Relaxed structures from a DFT study of Br on Sb's site in GaSb (F-43m)

They can include metastable forms and reference structures, such as a clean host or a free molecule. Learned potentials proposed many of the starting structures, and made any amorphous part.

A periodic cell (BrGa27Sb26, charge +2), relaxed in r2SCAN+rVV10 with forces of up to 0.13 eV/Å left:
54
Lattice="9.157 0 -9.157 0 9.157 -9.157 9.157 9.157 0" pbc="T T T"
Br 10.685 10.593 -16.816
Sb 13.764 13.757 -16.732
Sb 16.783 16.772 -16.749
Sb 10.647 7.615 -13.728
Sb 7.617 10.65 -13.721
Sb 13.762 10.748 -13.713
Sb 10.745 13.763 -13.703
Sb 16.79 13.762 -13.73
Sb 13.747 16.804 -13.729
Ga 6.107 6.123 -12.211
Ga 9.171 9.171 -12.186
Ga 12.21 12.209 -12.161
Sb 10.635 4.592 -10.708
Sb 7.626 7.646 -10.693
Sb 13.729 7.635 -10.677
Sb 4.59 10.646 -10.698
Sb 10.688 10.681 -10.666
Sb 16.772 10.738 -10.703
Sb 7.635 13.725 -10.677
Sb 13.743 13.762 -10.685
Sb 10.723 16.768 -10.694
Ga 9.155 6.142 -9.165
Ga 12.205 9.15 -9.154
Ga 9.153 12.199 -9.16
Ga 15.217 12.201 -9.156
Ga 6.129 9.166 -9.149
Ga 12.192 15.226 -9.141
Sb 7.604 4.595 -7.69
Sb 4.59 7.609 -7.672
Sb 10.683 7.634 -7.633
Sb 7.645 10.679 -7.629
Sb 13.716 10.678 -7.635
Sb 10.684 13.701 -7.631
Ga 3.059 3.046 -6.1
Ga 6.106 6.104 -6.086
Ga 12.216 6.148 -6.103
Ga 9.162 9.152 -6.112
Ga 15.239 9.17 -6.12
Ga 6.154 12.212 -6.107
Ga 9.178 15.229 -6.122
Ga 9.014 3.228 -5.954
Ga 3.193 9.042 -5.971
Sb 4.573 4.575 -4.583
Sb 7.638 7.636 -4.589
Sb 10.681 10.68 -4.599
Ga 6.101 3.074 -3.051
Ga 3.072 6.107 -3.051
Ga 9.131 6.108 -3.052
Ga 6.107 9.131 -3.052
Ga 12.197 9.167 -3.081
Ga 9.163 12.205 -3.097
Ga 3.183 3.198 -0.125
Ga 9.039 9.048 -0.126
Ga 6.107 6.108 -0.023

A periodic cell (BrGa27Sb26), relaxed in r2SCAN+rVV10 with forces of up to 0.11 eV/Å left:
54
Lattice="9.157 0 -9.157 0 9.157 -9.157 9.157 9.157 0" pbc="T T T"
Br 10.704 10.692 -16.767
Sb 13.721 13.735 -16.82
Sb 16.783 16.784 -16.755
Sb 13.72 10.694 -13.756
Sb 10.649 13.734 -13.756
Sb 10.653 7.627 -13.739
Sb 7.605 10.676 -13.713
Sb 16.776 13.724 -13.742
Sb 13.719 16.762 -13.75
Ga 9.144 9.156 -12.2
Ga 12.184 12.218 -12.231
Ga 15.257 15.258 -12.216
Sb 10.693 4.581 -10.683
Sb 7.637 7.607 -10.685
Sb 13.728 7.628 -10.697
Sb 4.604 10.673 -10.71
Sb 10.681 10.682 -10.691
Sb 16.784 10.7 -10.685
Sb 7.625 13.739 -10.691
Sb 13.729 13.724 -10.7
Sb 10.71 16.783 -10.688
Ga 6.098 3.064 -9.15
Ga 9.164 6.096 -9.15
Ga 6.122 9.154 -9.177
Ga 12.21 9.158 -9.167
Ga 9.147 12.205 -9.172
Ga 12.206 15.232 -9.162
Sb 4.581 7.624 -7.671
Sb 7.628 4.583 -7.624
Sb 10.681 7.639 -7.637
Sb 7.63 10.68 -7.638
Sb 13.734 10.68 -7.635
Sb 10.681 13.713 -7.636
Ga 9.067 3.053 -6.059
Ga 6.08 6.108 -6.113
Ga 12.19 6.089 -6.125
Ga 3.079 9.076 -6.087
Ga 9.151 9.156 -6.106
Ga 15.241 9.156 -6.09
Ga 6.092 12.216 -6.133
Ga 12.21 12.197 -6.104
Ga 9.157 15.232 -6.108
Sb 4.568 4.582 -4.588
Sb 7.618 7.628 -4.59
Sb 10.679 10.679 -4.579
Ga 0.008 3.063 -3.056
Ga 6.094 3.068 -3.063
Ga 3.043 6.109 -3.074
Ga 9.146 6.117 -3.05
Ga 6.096 9.156 -3.063
Ga 12.221 9.156 -3.071
Ga 3.108 3.054 -0.088
Ga 6.112 6.118 -0.011
Ga 9.106 9.085 -0.049

A periodic cell (BrGa27Sb26, charge +1, net moment 1 μB), relaxed in r2SCAN+rVV10 with forces of up to 0.12 eV/Å left:
54
Lattice="9.157 0 -9.157 0 9.157 -9.157 9.157 9.157 0" pbc="T T T"
Br 10.676 10.596 -16.805
Sb 13.751 13.754 -16.764
Sb 16.782 16.776 -16.749
Sb 10.654 7.625 -13.728
Sb 7.626 10.676 -13.724
Sb 13.746 10.727 -13.727
Sb 16.79 13.748 -13.73
Sb 10.71 13.756 -13.719
Sb 13.743 16.799 -13.731
Ga 6.108 6.117 -12.21
Ga 9.16 9.173 -12.193
Ga 12.206 12.218 -12.185
Sb 10.665 4.596 -10.693
Sb 7.63 7.641 -10.688
Sb 13.732 7.632 -10.684
Sb 4.59 10.675 -10.691
Sb 10.69 10.685 -10.673
Sb 16.782 10.722 -10.691
Sb 7.632 13.729 -10.683
Sb 13.744 13.749 -10.684
Sb 10.72 16.775 -10.692
Ga 9.156 6.129 -9.16
Ga 6.123 9.171 -9.16
Ga 12.21 9.153 -9.157
Ga 9.153 12.206 -9.162
Ga 15.243 12.214 -9.148
Ga 12.202 15.235 -9.147
Sb 7.621 4.596 -7.653
Sb 4.588 7.623 -7.667
Sb 10.685 7.636 -7.632
Sb 7.642 10.683 -7.628
Sb 13.728 10.682 -7.634
Sb 10.685 13.712 -7.63
Ga 6.093 0.017 -6.102
Ga 3.057 3.046 -6.101
Ga 6.093 6.109 -6.096
Ga 12.214 6.131 -6.102
Ga 9.159 9.153 -6.107
Ga 6.131 12.218 -6.112
Ga 9.171 15.237 -6.111
Ga 9.067 3.148 -6.015
Ga 3.138 9.065 -6.024
Sb 4.574 4.577 -4.584
Sb 7.631 7.631 -4.586
Sb 10.681 10.681 -4.588
Ga 3.055 0.014 -3.068
Ga 0.012 3.058 -3.072
Ga 6.1 3.066 -3.057
Ga 3.063 6.109 -3.062
Ga 6.106 9.142 -3.054
Ga 9.14 6.112 -3.046
Ga 3.138 3.139 -0.087
Ga 9.076 9.062 -0.083
Ga 6.113 6.112 -0.017

A periodic cell (BrGa27Sb26, charge +2), relaxed in r2SCAN+rVV10 with forces of up to 0.12 eV/Å left:
54
Lattice="9.157 0 -9.157 0 9.157 -9.157 9.157 9.157 0" pbc="T T T"
Br 10.724 10.542 -16.824
Sb 13.769 13.782 -16.717
Sb 16.79 16.804 -16.732
Sb 10.643 7.641 -13.713
Sb 7.607 10.669 -13.686
Sb 13.749 10.76 -13.706
Sb 10.75 13.792 -13.679
Sb 16.783 13.783 -13.714
Sb 13.751 16.82 -13.71
Ga 6.111 6.144 -12.185
Ga 12.219 6.129 -12.194
Ga 15.254 9.15 -12.196
Ga 9.176 9.194 -12.159
Ga 12.214 12.225 -12.144
Sb 10.622 4.613 -10.695
Sb 7.63 7.668 -10.668
Sb 13.724 7.652 -10.661
Sb 4.59 10.661 -10.684
Sb 16.772 10.744 -10.68
Sb 7.635 13.751 -10.656
Sb 13.749 13.776 -10.665
Sb 10.724 16.781 -10.681
Sb 10.691 10.708 -10.642
Ga 15.27 6.141 -9.16
Ga 3.041 6.088 -9.129
Ga 9.158 6.163 -9.14
Ga 6.131 9.193 -9.126
Ga 12.206 9.169 -9.136
Ga 9.156 12.228 -9.137
Ga 15.218 12.209 -9.139
Sb 7.591 4.622 -7.673
Sb 4.585 7.634 -7.657
Sb 10.684 7.657 -7.611
Sb 7.65 10.703 -7.607
Sb 13.713 10.699 -7.613
Sb 10.685 13.733 -7.612
Ga 6.082 0.036 -6.101
Ga 3.05 3.067 -6.081
Ga 0.013 6.097 -6.101
Ga 6.093 6.132 -6.073
Ga 12.22 6.17 -6.089
Ga 9.16 9.171 -6.089
Ga 6.148 12.23 -6.089
Ga 3.163 9.073 -5.985
Ga 8.957 3.307 -5.874
Sb 4.567 4.596 -4.567
Sb 7.631 7.655 -4.572
Sb 10.677 10.699 -4.575
Ga 12.196 9.179 -3.065
Ga 9.148 12.221 -3.078
Ga 6.094 3.102 -3.027
Ga 9.125 6.132 -3.034
Ga 3.199 3.234 -0.136
Ga 9.076 9.08 -0.086

A periodic cell (BrGa27Sb26, charge +2), relaxed in r2SCAN+rVV10 with forces of up to 0.13 eV/Å left:
54
Lattice="9.157 0 -9.157 0 9.157 -9.157 9.157 9.157 0" pbc="T T T"
Br 10.745 10.58 -16.844
Sb 13.746 13.754 -16.716
Sb 16.784 16.784 -16.736
Sb 10.644 7.629 -13.716
Sb 7.6 10.662 -13.692
Sb 13.755 10.744 -13.696
Sb 10.752 13.768 -13.676
Sb 16.788 13.765 -13.717
Sb 13.751 16.812 -13.712
Ga 6.111 6.125 -12.191
Ga 12.215 6.115 -12.181
Ga 9.171 9.179 -12.173
Ga 12.213 12.202 -12.137
Sb 10.621 4.602 -10.676
Sb 13.722 7.638 -10.651
Sb 7.625 7.66 -10.678
Sb 4.584 10.657 -10.681
Sb 16.768 10.741 -10.683
Sb 13.746 13.761 -10.667
Sb 10.726 16.766 -10.689
Sb 10.681 10.686 -10.645
Sb 7.632 13.735 -10.649
Ga 15.255 6.109 -9.15
Ga 9.144 6.156 -9.138
Ga 6.125 9.173 -9.135
Ga 12.198 9.153 -9.13
Ga 9.148 12.201 -9.134
Ga 15.219 12.202 -9.132
Ga 12.195 15.229 -9.127
Sb 7.585 4.618 -7.665
Sb 4.588 7.615 -7.657
Sb 10.676 7.641 -7.606
Sb 7.633 10.687 -7.607
Sb 13.713 10.685 -7.616
Sb 10.678 13.716 -7.615
Ga 6.085 0.02 -6.104
Ga 3.047 3.049 -6.086
Ga 6.085 6.118 -6.051
Ga 12.218 6.154 -6.08
Ga 9.153 9.159 -6.088
Ga 6.141 12.217 -6.083
Ga 9.172 15.238 -6.102
Ga 3.188 9.048 -5.97
Ga 8.95 3.297 -5.871
Sb 4.553 4.582 -4.561
Sb 7.635 7.638 -4.564
Sb 10.674 10.688 -4.575
Ga 12.201 9.172 -3.065
Ga 9.157 12.213 -3.071
Ga 6.089 3.093 -3.023
Ga 9.13 6.103 -3.029
Ga 6.099 9.128 -3.028
Ga 3.159 3.176 -0.095
Ga 9.043 9.036 -0.126

A periodic cell (BrGa27Sb26), relaxed in r2SCAN+rVV10 with forces of up to 0.12 eV/Å left:
54
Lattice="9.157 0 -9.157 0 9.157 -9.157 9.157 9.157 0" pbc="T T T"
Ga 11.96 11.806 -18.158
Sb 13.602 13.642 -16.947
Sb 16.716 16.709 -16.779
Br 10.199 10.318 -16.272
Ga 15.208 12.29 -15.343
Sb 13.717 16.771 -13.768
Sb 10.661 7.562 -13.696
Sb 7.583 10.638 -13.709
Sb 13.725 10.761 -13.745
Sb 16.768 13.714 -13.745
Sb 10.711 13.794 -13.731
Ga 9.216 3.14 -12.185
Ga 3.141 9.222 -12.224
Ga 9.172 9.151 -12.206
Ga 15.254 9.191 -12.207
Ga 12.181 12.229 -12.186
Ga 15.269 15.278 -12.236
Sb 7.649 7.62 -10.697
Sb 13.731 7.647 -10.701
Sb 10.673 10.688 -10.677
Sb 4.603 10.793 -10.7
Sb 16.791 10.769 -10.683
Sb 7.644 13.768 -10.715
Sb 13.729 13.771 -10.691
Sb 10.751 16.862 -10.675
Sb 10.812 4.526 -10.606
Ga 9.226 6.097 -9.214
Ga 12.199 9.148 -9.162
Ga 6.123 9.214 -9.248
Ga 9.134 12.222 -9.172
Ga 6.068 3.073 -9.14
Ga 12.191 15.258 -9.141
Sb 7.627 4.628 -7.679
Sb 4.574 7.698 -7.704
Sb 10.66 7.654 -7.628
Sb 7.608 10.709 -7.643
Sb 13.713 10.687 -7.635
Sb 10.674 13.726 -7.634
Ga 12.241 6.087 -6.196
Ga 3.051 3.059 -6.093
Ga 6.094 6.171 -6.136
Ga 15.233 9.142 -6.129
Ga 9.153 9.21 -6.109
Ga 9.142 15.231 -6.105
Ga 3.129 9.023 -5.951
Ga 8.937 3.219 -5.891
Sb 4.6 4.61 -4.62
Sb 7.626 7.677 -4.585
Sb 10.685 10.706 -4.561
Ga 6.12 3.087 -3.087
Ga 3.072 6.068 -3.042
Ga 9.173 6.183 -3.035
Ga 8.982 9.02 -0.087
Ga 6.047 6.053 -0.028

A periodic cell (BrGa27Sb26), relaxed in r2SCAN+rVV10 with forces of up to 0.13 eV/Å left:
54
Lattice="9.157 0 -9.157 0 9.157 -9.157 9.157 9.157 0" pbc="T T T"
Ga 12.047 12.011 -18.173
Sb 13.673 13.697 -16.871
Sb 16.736 16.713 -16.763
Br 10.334 10.352 -16.479
Ga 15.239 12.252 -15.31
Sb 13.729 10.716 -13.753
Sb 10.661 7.578 -13.711
Sb 7.624 10.672 -13.733
Sb 16.782 13.707 -13.727
Sb 10.725 13.768 -13.737
Sb 13.737 16.795 -13.734
Ga 9.207 3.103 -12.172
Ga 6.119 6.111 -12.222
Ga 3.113 9.205 -12.191
Ga 9.172 9.164 -12.216
Ga 15.262 9.163 -12.208
Ga 12.201 12.206 -12.197
Sb 7.642 7.643 -10.701
Sb 13.737 7.631 -10.692
Sb 10.684 10.682 -10.678
Sb 16.802 10.716 -10.675
Sb 4.567 10.778 -10.655
Sb 7.638 13.734 -10.707
Sb 13.743 13.745 -10.69
Sb 10.733 16.805 -10.683
Sb 10.774 4.561 -10.628
Ga 9.202 6.121 -9.204
Ga 12.211 9.145 -9.158
Ga 6.114 9.203 -9.218
Ga 9.141 12.203 -9.163
Ga 15.248 12.205 -9.146
Ga 12.201 15.234 -9.146
Sb 7.631 4.619 -7.681
Sb 4.593 7.649 -7.695
Sb 10.679 7.643 -7.624
Sb 7.625 10.685 -7.629
Sb 13.729 10.68 -7.63
Sb 10.681 13.708 -7.63
Ga 3.053 3.039 -6.088
Ga 6.094 6.126 -6.122
Ga 12.254 6.113 -6.146
Ga 9.163 9.175 -6.094
Ga 15.258 9.154 -6.11
Ga 9.153 15.215 -6.099
Ga 8.997 3.205 -5.961
Ga 3.131 8.998 -5.994
Sb 4.594 4.582 -4.599
Sb 7.63 7.638 -4.581
Sb 10.684 10.69 -4.551
Ga 6.105 3.048 -3.069
Ga 3.068 6.08 -3.058
Ga 9.169 6.125 -3.043
Ga 9.023 8.994 -0.062
Ga 6.084 6.065 -0.024

A periodic cell (BrGa64Sb63, charge +2), relaxed in r2SCAN+rVV10:
128
Lattice="-12.2093 0 12.2093 0 12.2093 12.2093 -12.2093 12.2093 0" pbc="T T T"
Ga -6.113 3.056 3.058
Ga -9.149 6.095 3.06
Ga -3.064 6.115 3.072
Ga -6.097 9.147 3.071
Ga -0.173 3.233 3.223
Ga -9.022 12.076 3.182
Sb -4.584 4.58 4.578
Sb -7.629 7.627 4.58
Sb -10.72 10.669 4.594
Sb -13.755 13.697 4.6
Ga -9.152 3.056 6.095
Ga -3.065 3.072 6.116
Ga -12.204 6.104 6.098
Ga -6.101 6.107 6.109
Ga -0.023 6.116 6.115
Ga -9.138 9.148 6.113
Ga -3.059 9.149 6.108
Ga -15.26 9.16 6.102
Ga -12.2 12.215 6.143
Ga -6.099 12.185 6.11
Ga -9.156 15.258 6.15
Sb -7.632 4.579 7.625
Sb -10.687 7.633 7.628
Sb -4.578 7.629 7.631
Sb -13.739 10.684 7.633
Sb -7.63 10.682 7.636
Sb -16.789 13.732 7.632
Sb -13.736 16.788 7.636
Sb -10.68 13.738 7.656
Ga -6.096 3.072 9.146
Ga -9.137 6.113 9.147
Ga -0.022 9.147 9.147
Ga -3.06 12.184 9.148
Ga -15.264 6.109 9.153
Ga -3.058 6.106 9.153
Ga -6.101 9.149 9.151
Ga -18.316 9.159 9.157
Ga -12.203 9.165 9.154
Ga -15.257 12.214 9.161
Ga -9.148 12.202 9.168
Ga -12.214 15.268 9.168
Ga -6.107 15.254 9.16
Ga -9.164 18.313 9.164
Sb -10.734 4.601 10.659
Sb -13.746 7.649 10.671
Sb -7.632 7.638 10.683
Sb -16.785 10.684 10.679
Sb -10.683 10.687 10.683
Sb -4.584 10.681 10.681
Sb -19.821 13.697 10.664
Sb -13.734 13.737 10.685
Sb -7.631 13.739 10.685
Sb -16.784 16.787 10.684
Sb -10.682 16.789 10.686
Sb -13.737 19.836 10.682
Ga -9.005 3.212 12.053
Ga -0.121 12.091 12.083
Ga -6.098 6.112 12.188
Ga -12.21 6.153 12.206
Ga -3.06 9.148 12.189
Ga -15.263 9.165 12.214
Ga -9.152 9.167 12.205
Ga -18.278 12.214 12.216
Ga -12.208 12.209 12.21
Ga -6.112 12.203 12.202
Ga -15.251 15.266 12.205
Ga -9.16 15.259 12.212
Ga -3.096 15.258 12.205
Ga -12.215 18.305 12.203
Ga -6.111 18.313 12.214
Ga -9.166 21.331 12.214
Sb -13.761 4.605 13.683
Sb -16.791 7.634 13.73
Sb -10.683 7.652 13.735
Sb -19.822 10.665 13.697
Sb -13.735 10.687 13.735
Sb -7.631 10.688 13.735
Br -22.884 13.667 13.715
Sb -16.765 13.737 13.737
Sb -10.684 13.735 13.735
Sb -4.598 13.738 13.733
Sb -13.732 16.789 13.736
Sb -7.632 16.788 13.735
Sb -16.786 19.841 13.738
Sb -10.682 19.819 13.736
Sb -19.82 16.807 13.784
Sb -13.748 22.879 13.768
Ga -9.154 6.151 15.263
Ga -12.213 9.167 15.266
Ga -6.103 9.165 15.253
Ga -15.251 12.203 15.269
Ga -9.159 12.21 15.259
Ga -3.086 12.213 15.252
Ga -18.268 15.26 15.262
Ga -12.206 15.258 15.258
Ga -15.254 18.314 15.254
Ga -12.203 21.333 15.253
Sb -13.735 7.639 16.786
Sb -16.783 10.682 16.787
Sb -10.683 10.687 16.787
Sb -13.733 13.739 16.787
Sb -7.631 13.736 16.787
Sb -19.824 13.781 16.803
Sb -22.844 16.813 16.813
Sb -16.776 16.801 16.795
Sb -10.684 16.788 16.786
Sb -13.737 19.841 16.789
Sb -19.83 19.859 16.797
Sb -16.79 22.893 16.79
Ga -9.165 9.164 18.315
Ga -12.215 12.203 18.305
Ga -6.107 12.213 18.31
Ga -15.259 15.254 18.31
Ga -18.313 18.318 18.314
Sb -13.737 10.682 19.832
Sb -16.789 13.738 19.839
Sb -10.685 13.737 19.819
Sb -13.745 16.801 19.828
Sb -22.89 19.842 19.843
Sb -16.788 19.848 19.838
Sb -19.838 22.893 19.837
Sb -19.832 16.801 19.85
Ga -9.166 12.212 21.332
Ga -12.213 15.26 21.32
Sb -13.753 13.78 22.873
Sb -16.798 16.801 22.883
Sb -19.838 19.84 22.89
Sb -22.859 22.876 22.875

A periodic cell (BrGa64Sb63), relaxed in r2SCAN+rVV10:
128
Lattice="-12.2093 0 12.2093 0 12.2093 12.2093 -12.2093 12.2093 0" pbc="T T T"
Ga -3.059 3.056 0.011
Ga -6.103 6.108 0.004
Ga -6.105 3.054 3.059
Ga -0.068 3.086 3.139
Ga -9.151 6.104 3.059
Ga -3.065 6.108 3.056
Ga -6.111 9.162 3.057
Ga -9.054 12.095 3.151
Sb -4.576 4.58 4.582
Sb -7.628 7.638 4.581
Sb -10.715 10.675 4.587
Sb -13.763 13.726 4.595
Ga -9.15 3.054 6.104
Ga -12.206 6.109 6.107
Ga -6.103 6.104 6.107
Ga -15.261 9.159 6.104
Ga -9.152 9.16 6.101
Ga -3.052 9.15 6.106
Ga -18.309 12.214 6.11
Ga -12.221 12.218 6.121
Ga -6.103 12.204 6.107
Ga -15.268 15.262 6.114
Ga -9.172 15.275 6.112
Ga -12.209 18.318 6.119
Sb -7.628 4.58 7.633
Sb -10.682 7.641 7.63
Sb -4.576 7.631 7.634
Sb -13.74 10.685 7.636
Sb -7.63 10.684 7.631
Sb -16.791 13.746 7.627
Sb -10.683 13.74 7.633
Sb -13.736 16.789 7.628
Ga -9.153 6.107 9.147
Ga -15.267 12.218 9.149
Ga -12.198 3.056 9.15
Ga -6.095 3.053 9.15
Ga -15.261 6.105 9.158
Ga -18.313 9.158 9.157
Ga -12.211 9.156 9.156
Ga -6.103 9.151 9.158
Ga -9.158 12.206 9.157
Ga -3.054 12.202 9.155
Ga -12.215 15.262 9.157
Ga -6.108 15.264 9.158
Ga -15.258 18.31 9.16
Ga -12.212 21.364 9.166
Sb -10.677 4.58 10.682
Sb -13.734 7.632 10.684
Sb -7.631 7.628 10.684
Sb -16.778 10.683 10.677
Sb -10.683 10.683 10.683
Sb -4.574 10.682 10.683
Sb -19.822 13.727 10.656
Sb -13.736 13.735 10.683
Sb -7.631 13.735 10.682
Sb -16.791 16.789 10.682
Sb -10.684 16.791 10.679
Sb -13.735 19.845 10.683
Ga -9.067 3.086 12.144
Ga -0.076 12.101 12.136
Ga -12.208 6.104 12.209
Ga -15.261 9.154 12.208
Ga -9.153 9.155 12.208
Ga -18.293 12.218 12.194
Ga -12.209 12.208 12.209
Ga -6.106 12.202 12.207
Ga -15.262 15.263 12.205
Ga -9.157 15.264 12.207
Ga -18.299 18.319 12.21
Ga -12.215 18.31 12.203
Ga -9.161 21.343 12.203
Ga -15.251 21.365 12.206
Sb -13.737 4.582 13.741
Sb -16.79 7.641 13.737
Sb -10.686 7.634 13.733
Sb -19.829 10.676 13.698
Sb -13.735 10.684 13.736
Sb -7.631 10.683 13.737
Sb -16.785 13.739 13.736
Sb -10.683 13.741 13.735
Sb -4.587 13.739 13.733
Sb -19.836 16.802 13.732
Sb -13.739 16.791 13.735
Sb -7.63 16.791 13.737
Sb -10.684 19.832 13.734
Sb -16.79 19.856 13.731
Br -22.854 13.679 13.774
Sb -13.749 22.89 13.763
Ga -18.308 15.274 15.248
Ga -9.162 6.11 15.257
Ga -12.21 9.156 15.266
Ga -15.261 12.206 15.261
Ga -9.157 12.208 15.261
Ga -3.079 12.214 15.271
Ga -12.211 15.263 15.261
Ga -15.271 18.319 15.253
Ga -12.214 21.344 15.257
Ga -18.315 21.36 15.265
Sb -13.735 7.628 16.788
Sb -16.789 10.684 16.789
Sb -10.681 10.683 16.788
Sb -13.737 13.735 16.788
Sb -7.631 13.735 16.788
Sb -19.834 13.764 16.795
Sb -22.898 16.802 16.791
Sb -16.786 16.792 16.785
Sb -10.682 16.791 16.789
Sb -19.841 19.838 16.787
Sb -13.741 19.836 16.788
Sb -16.798 22.889 16.792
Ga -12.211 12.202 18.313
Ga -15.26 15.264 18.311
Ga -18.315 18.312 18.313
Ga -21.362 21.361 18.313
Sb -13.736 10.682 19.844
Sb -16.788 13.746 19.84
Sb -10.685 13.738 19.832
Sb -19.843 16.793 19.842
Sb -13.734 16.792 19.84
Sb -16.788 19.841 19.839
Sb -22.896 19.856 19.837
Sb -19.836 22.89 19.832
Ga -9.148 12.214 21.341
Ga -21.376 18.32 21.357
Sb -13.735 13.754 22.893
Sb -16.788 16.791 22.894
Sb -19.838 19.835 22.886
Sb -22.867 22.89 22.88

A periodic cell (BrGa64Sb63, charge +1, net moment 1 μB), relaxed in r2SCAN+rVV10:
128
Lattice="-12.2093 0 12.2093 0 12.2093 12.2093 -12.2093 12.2093 0" pbc="T T T"
Ga -6.104 6.105 0.004
Ga -6.107 3.057 3.059
Ga -9.149 6.099 3.061
Ga -3.062 6.114 3.065
Ga -6.102 9.156 3.063
Ga -0.1 3.142 3.158
Ga -9.045 12.084 3.164
Sb -4.579 4.583 4.581
Sb -7.63 7.636 4.58
Sb -10.719 10.673 4.593
Sb -13.752 13.722 4.597
Ga -6.103 0.003 6.107
Ga -9.151 3.057 6.103
Ga -3.06 3.064 6.114
Ga -12.206 6.106 6.105
Ga -6.103 6.109 6.107
Ga -0.008 6.112 6.115
Ga -15.26 9.159 6.105
Ga -9.146 9.155 6.108
Ga -3.056 9.155 6.108
Ga -12.212 12.22 6.131
Ga -6.103 12.201 6.107
Ga -9.168 15.267 6.129
Sb -7.629 4.582 7.631
Sb -10.685 7.638 7.63
Sb -4.577 7.633 7.633
Sb -13.738 10.685 7.635
Sb -7.63 10.687 7.632
Sb -16.788 13.74 7.631
Sb -10.681 13.739 7.645
Sb -13.735 16.791 7.632
Ga -9.145 6.113 9.149
Ga -6.096 3.064 9.151
Ga -15.26 6.105 9.159
Ga -3.052 6.108 9.158
Ga -18.314 9.159 9.159
Ga -12.207 9.161 9.159
Ga -6.101 9.155 9.155
Ga -0.008 9.153 9.156
Ga -15.262 12.214 9.157
Ga -9.151 12.207 9.164
Ga -3.053 12.201 9.157
Ga -12.213 15.267 9.163
Ga -6.106 15.262 9.16
Ga -9.161 18.315 9.158
Sb -10.701 4.594 10.675
Sb -13.737 7.637 10.682
Sb -7.629 7.634 10.684
Sb -16.784 10.685 10.681
Sb -10.682 10.686 10.684
Sb -4.576 10.685 10.683
Sb -19.823 13.72 10.667
Sb -13.735 13.737 10.684
Sb -7.629 13.739 10.685
Sb -16.788 16.791 10.685
Sb -10.682 16.791 10.684
Sb -13.735 19.845 10.685
Ga -9.051 3.14 12.111
Ga -0.099 12.091 12.11
Ga -12.207 6.126 12.212
Ga -6.096 6.111 12.203
Ga -15.261 9.16 12.212
Ga -9.152 9.162 12.208
Ga -3.052 9.155 12.203
Ga -18.29 12.219 12.207
Ga -12.209 12.21 12.21
Ga -6.106 12.206 12.206
Ga -15.257 15.267 12.206
Ga -9.157 15.262 12.211
Ga -3.072 15.266 12.219
Ga -12.214 18.309 12.205
Ga -9.164 21.337 12.212
Sb -13.745 4.595 13.719
Sb -16.789 7.638 13.734
Sb -10.683 7.643 13.737
Sb -19.827 10.671 13.699
Sb -13.735 10.686 13.737
Sb -7.629 10.688 13.736
Br -22.886 13.621 13.73
Sb -16.776 13.738 13.737
Sb -10.683 13.739 13.736
Sb -4.588 13.739 13.736
Sb -13.735 16.791 13.737
Sb -7.629 16.791 13.736
Sb -16.787 19.847 13.739
Sb -10.682 19.825 13.738
Sb -19.832 16.804 13.758
Sb -13.748 22.884 13.771
Ga -9.157 6.129 15.263
Ga -12.212 9.162 15.267
Ga -6.104 9.161 15.261
Ga -15.256 12.207 15.267
Ga -9.157 12.211 15.262
Ga -3.075 12.219 15.267
Ga -18.291 15.267 15.253
Ga -12.208 15.262 15.262
Ga -15.261 18.315 15.258
Ga -12.206 21.338 15.257
Sb -13.736 7.634 16.79
Sb -16.788 10.687 16.789
Sb -10.683 10.688 16.79
Sb -13.735 13.739 16.79
Sb -7.629 13.737 16.79
Sb -19.835 13.776 16.794
Sb -22.873 16.805 16.798
Sb -16.785 16.794 16.791
Sb -10.683 16.791 16.79
Sb -19.835 19.848 16.793
Sb -13.738 19.839 16.791
Sb -16.79 22.894 16.792
Ga -9.158 9.161 18.315
Ga -12.213 12.206 18.313
Ga -15.259 15.262 18.313
Ga -18.313 18.315 18.315
Sb -13.736 10.685 19.843
Sb -16.788 13.744 19.841
Sb -10.683 13.739 19.831
Sb -19.838 16.794 19.844
Sb -13.737 16.794 19.839
Sb -22.89 19.847 19.842
Sb -16.786 19.844 19.842
Sb -19.837 22.894 19.838
Ga -9.153 12.217 21.344
Ga -12.201 15.266 21.347
Sb -13.739 13.771 22.89
Sb -16.79 16.794 22.892
Sb -19.838 19.839 22.891
Sb -22.86 22.882 22.879

A periodic cell (BrGa27Sb26, charge +2), relaxed in HSE06:
54
Lattice="9.157 0 -9.157 0 9.157 -9.157 9.157 9.157 0" pbc="T T T"
Br 10.688 10.595 -16.815
Sb 16.781 16.774 -16.753
Sb 13.761 13.757 -16.732
Sb 10.648 7.615 -13.725
Sb 7.612 10.648 -13.719
Sb 13.757 10.741 -13.715
Sb 10.742 13.762 -13.706
Sb 16.789 13.759 -13.732
Sb 13.746 16.805 -13.73
Ga 6.108 6.12 -12.209
Ga 9.171 9.168 -12.186
Ga 12.211 12.206 -12.164
Sb 10.632 4.599 -10.71
Sb 7.629 7.646 -10.691
Sb 13.731 7.636 -10.677
Sb 4.592 10.644 -10.7
Sb 10.687 10.683 -10.668
Sb 16.772 10.733 -10.703
Sb 7.636 13.73 -10.678
Sb 13.743 13.758 -10.685
Sb 10.72 16.772 -10.695
Ga 9.156 6.141 -9.161
Ga 12.207 9.151 -9.154
Ga 9.155 12.201 -9.159
Ga 15.223 12.2 -9.157
Ga 6.131 9.164 -9.148
Ga 12.195 15.229 -9.145
Sb 7.602 4.601 -7.687
Sb 4.591 7.612 -7.672
Sb 10.683 7.637 -7.633
Sb 7.645 10.682 -7.63
Sb 13.721 10.682 -7.635
Sb 10.683 13.713 -7.632
Ga 6.104 6.105 -6.084
Ga 12.215 6.146 -6.102
Ga 9.161 9.151 -6.11
Ga 15.241 9.167 -6.119
Ga 6.151 12.207 -6.105
Ga 12.212 12.201 -6.104
Ga 9.174 15.232 -6.119
Ga 3.196 9.029 -5.968
Ga 8.994 3.238 -5.937
Sb 4.574 4.572 -4.586
Sb 7.638 7.635 -4.587
Sb 10.679 10.681 -4.595
Ga 3.077 6.103 -3.052
Ga 9.135 6.105 -3.051
Ga 6.106 9.129 -3.053
Ga 12.198 9.164 -3.079
Ga 9.161 12.203 -3.093
Ga 6.102 3.073 -3.049
Ga 3.203 3.213 -0.148
Ga 9.038 9.041 -0.126
Ga 6.106 6.104 -0.021
